First-principles data

Measurements on RuS2 (Pa-3) find a volume of 14.72 Å³/atom (diffraction). With r2SCAN0, we obtain for pyrite-type RuS2 in Pa-3 a volume per atom of 14.6 A^3/atom.
With BEEF-vdW, we obtain for chalcopyrite copper thiogallate in No. 122 a shear modulus (isotropic average) of 34.4 GPa, a Young's modulus (isotropic average) of 88.4 GPa, a polycrystalline Poisson's ratio ν of 0.286, a single-crystal elastic constant C11 of 96.5 GPa, a single-crystal elastic constant C12 of 53.9 GPa and a single-crystal elastic constant C13 of 54.9 GPa.
As measured, BP (F-43m) has a static permittivity of 11 (zincblende, 300 K). With r2SCAN+D4, we obtain for c-boron monophosphide a static dielectric constant κ of 8.8.
Calculations on C15 ZrV2 in Fd-3m with optB88-vdW yield a magnetic moment of 0.00 μB/atom.
With GGA-PBEsol, we obtain for cubic niobium iron antimonide (NbFeSb) in No. 216 an E_form of -0.40 eV per atom.
Calculations on hexagonal V2GeC in No. 194 with r²SCAN yield a single-crystal elastic constant C33 of 303 GPa, a single-crystal elastic constant C44 of 163 GPa and a single-crystal elastic constant C66 of 84.6 GPa.
As measured, BeAl2O4 (Pnma) has a shear modulus of 158.58 GPa (olivine, 298 K, Hill average from single-crystal constants, ultrasonic pulse), a Young's modulus of 446 GPa and a Poisson's ratio of 0.3. Calculations on orthorhombic beryllium aluminium oxide (BeAl2O4) in No. 62 with optB86b-vdW yield a shear modulus (isotropic average) of 153 GPa, a Young's modulus (isotropic average) of 373 GPa, a polycrystalline Poisson's ratio ν of 0.220, a single-crystal elastic constant C11 of 416 GPa, a single-crystal elastic constant C12 of 118 GPa and a single-crystal elastic constant C13 of 104 GPa.
Calculations on Cr7C3 in Pnma with RPBE yield a m_spin(Cr) of 0.00 μB.
When HfMn2 (P63/mmc) is measured, a = 5.007, c = 8.237 Å (MgZn2 type (C14)). Calculations on C14 HfMn2 in P63/mmc with revPBE+D3 yield an a of 4.853 Å and a length of lattice vector c of 8.067 Å.
Calculations on Cs2CuNbSe4 in Fddd with r²SCAN yield an atomization energy per atom of 3.90 eV per atom.
As measured, LiCaAlF6 (P-31c) has an optical gap of 11.07 eV (VUV absorption edge at 112 nm). Calculations on lithium calcium aluminium fluoride (LiCAF) with AM05 yield a theoretical energy gap of 7.87 eV.
Experiment gives WO3 (P21/c) a formation enthalpy of -842.7 kJ/mol, or -2.184 eV/atom (monoclinic, 298 K). Calculations on γ-tungstia with optB88-vdW yield an E_form of -2.38 eV per atom.
With BEEF-vdW, we obtain for Ba2ZrS4 in I4/mmm a volume per atom of 28.4 A^3/atom.
Measurements on BaB6 (Pm-3m) find a = 4.271 Å (CaB6 type, 300 K, X-ray diffraction). With HSE, we obtain for cubic barium boride (BaB6) in No. 221 an a of 4.255 Å.
In the lab, NaH (Fm-3m) shows a formation enthalpy of -13.7 kcal/mol (rock-salt, 298 K). With PET-OMATPES (a learned potential that was trained on r2SCAN), at its own relaxed structure and not DFT's, we obtain for rock-salt sodium hydride an E_form of -0.29 eV per atom.
With LAK, we obtain for chromium germanium carbide MAX phase (remark: in its own antiferromagnetic order) a magnetic moment of 0.00 μB/atom.
Calculations on CaB3O3(OH)5·4H2O in P21/c with optB86b-vdW (remark: it relaxed far from the starting structure) yield a shear modulus (isotropic average) of 16.3 GPa, a Young's modulus (isotropic average) of 42.3 GPa, a polycrystalline Poisson's ratio ν of 0.296, a single-crystal elastic constant C11 of 63.7 GPa, a single-crystal elastic constant C12 of 20.5 GPa and a single-crystal elastic constant C13 of 20.3 GPa.
Experiment gives Li2Te (Fm-3m) a volume of 22.93 Å³/atom (diffraction). With r2SCANh, we obtain for antifluorite dilithium telluride a volume per atom of 23.0 A^3/atom.
In experiments on Sc (P63/mmc), a = 3.31, c = 5.25 Å (hcp (A3)). With revPBE, we obtain for alpha-scandium an a of 3.335 Å and a length of lattice vector c of 5.282 Å.
With revPBE+D3, we obtain for cubic rubidium tetrahydridoborate in No. 216 a single-crystal elastic constant C33 of 31.9 GPa, a single-crystal elastic constant C44 of 4.7 GPa and a single-crystal elastic constant C66 of 4.7 GPa.
Experiment gives YAlO3 (perovskite, Pnma) a formation enthalpy of -1813.4 kJ/mol (298 K). Calculations on YAH (yttrium monoaluminate) with vdW-DF2 yield an E_form of -3.62 eV per atom.
In the lab, NaCeP2Se6 (P21/c) shows a volume of 25.52 Å³/atom (293 K, diffraction). Calculations on NaCeP2Se6 in P21/c with vdW-DF-cx yield a volume per atom of 24.8 A^3/atom.
As measured, LuVO4 (I41/amd) has a = 7.024, c = 6.232 Å (zircon type). Calculations on zircon-type LuVO4 in I41/amd with r2SCAN0 yield an a of 6.990 Å and a length of lattice vector c of 6.190 Å.
With r²SCAN, we obtain for corundum-type Mg4Ta2O9 (remark: of the electrons alone, at long wavelengths) an index of refraction (n) of 1.88 and an optical anisotropy Δn of 0.0170.